Benchmark for CsMnCl3·2H2O (Pcca)

### Volume
| source | value | notes |
|---|---|---|
| experiment | 17.04 Å³/atom | 293 K, diffraction |
| r2SCAN+U | 17.28 Å³/atom | calculated |

### Density
| source | value | notes |
|---|---|---|
| experiment | 2.89 g/cm³ | X-ray density |
| experiment | 2.84 g/cm³ | 293 K, flotation |
| r2SCAN+U | 2.89 g/cm³ | calculated |